Simulation summary

hexagonal GePd4Si in No. 187 was studied in GGA-PBE, where its density of states within about 0.2 eV of the Fermi energy equals 0.512 states/eV per atom. Within GGA-PBEsol, tetragonal Hf2O6SnSr in No. 123 is found to have a V/N of 13.7 Å³/atom. Ga3PAs2 in Pmm2 (+1% biaxial strain in the (100) plane) was studied in GFN1-xTB (tight binding), where its strain energy E_s equals 1.710 meV atom⁻¹ and its mean in-plane normal stress in the tension-positive convention equals 1.179 GPa. CGeNb2 MAX phase was studied in GGA-PBEsol, where its V/N equals 14.0 Å³/atom. Within GGA-PBEsol, trigonal SSeTeZn3 in No. 156 is found to have a theoretical bandgap of 0.37 eV. NbZrCN in P4/mmm (at 8 GPa) was studied in WC, where its density of states at the Fermi level equals 0.339 states/eV per atom and its average Fermi velocity equals 8.114 10⁵ m/s. Within GGA-PBEsol, orthorhombic HfO6Pb2Ti in No. 25 is found to have a mass per unit volume of 9.125 g/cc, a mean NN distance of 2.036 Å, a lattice constant a of 4.013 Å, a b-axis lattice constant of 7.930 Å and an average Hf-site bond length (6 nearest neighbors) of 2.076 Å. Within GGA-PBEsol, Ag2ClBr in Imma is found to have a theoretical bandgap of 0.75 eV. monoclinic GePd4Si3 in No. 6 ((010) biaxial strain, ε = -3%) was studied in LAK, where its theoretical bandgap equals 0.00 eV. Within r²SCAN, tetragonal As3Mn4Na4P in No. 99 is found to have a net spin moment of 0.00 μB per atom. Within SevenNet-0 (machine-learned potential), Cd3ZnSe4 in P-43m is found to have a V/N of 28.3 Å³/atom. In3AsSb2 in I-4m2 was studied in PET-OMAD-S (machine-learned potential), where its V/N equals 32.4 Å³/atom. Within PET-OMAD-S (machine-learned potential), orthorhombic SSe6Zn7 in No. 44 (uniaxially strained by +1.2% along [100]) is found to have a strain energy E_s of 0.769 meV atom⁻¹ and a uniaxial stress σ (positive in tension) of 0.941 GPa. Within GGA-PBE, FeSi-type RuSi in No. 198 (uniaxially strained by +0.75% along [001]) is found to have a mass per unit volume of 8.041 g/cc, a mean NN distance of 2.401 Å, a shortest bond length from Ru to its first coordination sphere of 2.401 Å, a maximum first-shell bond length around ruthenium of 2.908 Å and an average lateral strain of -0.266 %. Measurements on unstrained RuSi (cubic, T^4, P213) find a density of 8.3 g/cm³. Within PET-OMAD-S+D3(BJ) (machine-learned potential), rhombohedral AlBiO3 is found to have a V/N of 10.7 Å³/atom. Within HSE06@PBE, trigonal Bi3SeTe2 in No. 156 ((0001) biaxial strain, ε = +0.5%) (remark: doubtful: the gap is so narrow that the bands may be crossed or inverted) is found to have a theoretical direct gap E_g,dir of 0.138 eV. rhombohedral AuCl6Li5 in No. 146 was studied in PET-OMat-S (machine-learned potential) (remark: without LO-TO splitting), where its maximum zone-center phonon frequency (no LO-TO splitting) equals 372 1/cm. corundum-type Mg4O9Ta2 was studied in GGA-PBEsol, where its V/N equals 10.8 Å³/atom. In the lab, Mg4O9Ta2 (P-3c1) shows a volume of 10.82 Å³/atom (diffraction). Within LDA, cubic LaZn in No. 221 (remark: without LO-TO splitting) is found to have a maximum zone-center phonon frequency (no LO-TO splitting) of 119 1/cm. orthorhombic CdTe3Zn2 in No. 20 ((100) biaxial strain, ε = +0.75%) was studied in r²SCAN, where its maximum first-shell bond length around zinc equals 2.674 Å and its ε_⊥ (normal to the (100) plane) equals -0.885 %. WMo2Si6 in C222 (+1% biaxial strain in the (010) plane) was studied in PET-OMat-S (machine-learned potential), where its V/N equals 13.8 Å³/atom. Within GGA-PBE, La3TaO7 in Cmmm (+1% biaxial strain in the (001) plane, other dimensions held) is found to have a theoretical direct gap E_g,dir of 3.702 eV. Experiment gives unstrained La3TaO7 (orthorhombic weberite, Cmcm) a band gap of 4.6 eV. orthorhombic Cr3KO9Ta in No. 31 was studied in PBE+U, where its V/N equals 12.8 Å³/atom. Within CHGNet 0.3.0 (machine-learned potential), ZnSiN2 in R3m (-2% biaxial strain in the (0001) plane) is found to have a V/N of 10.5 Å³/atom. cubic Li2MoO4 in No. 227 was studied in GGA-PBE (remark: without LO-TO splitting), where its maximum zone-center phonon frequency (no LO-TO splitting) equals 876 1/cm. Within GGA-PBEsol, GeSnO4 in Cmmm (remark: doubtful) is found to have an orientationally averaged electronic relative permittivity ε_r,∞ of 4.646. orthorhombic AlFe2InSc4 in No. 47 ((010) biaxial strain, ε = -2.4%) was studied in GGA-PBE, where its maximum first-shell bond length around iron equals 2.716 Å and its ε_⊥ (normal to the (010) plane) equals 1.722 %. cubic F6NaP in No. 225 was studied in GGA-PBEsol (remark: doubtful), where its V/N equals 14.9 Å³/atom. Measurements on it find a volume of 13.79 Å³/atom (diffraction). A sheet of GaTe (+3% uniaxial strain in its plane, at right angles to a shortest lattice vector) was studied in PBEsol+D3(BJ), where its theoretical direct gap E_g,dir equals 1.889 eV. Within GLLB-SC, orthorhombic Ca2F2O in No. 65 (under an applied pressure of 4.5 GPa) is found to have an effective mass of electrons of 0.70 m0. orthorhombic AlInPSb in No. 25 was studied in r²SCAN (remark: without LO-TO splitting), where its maximum zone-center phonon frequency (no LO-TO splitting) equals 365 1/cm. Within GGA-PBE, rhombohedral LiO13Ti8 in No. 148 is found to have a density of states within about 0.4 eV of the Fermi energy of 0.297 states/eV per atom.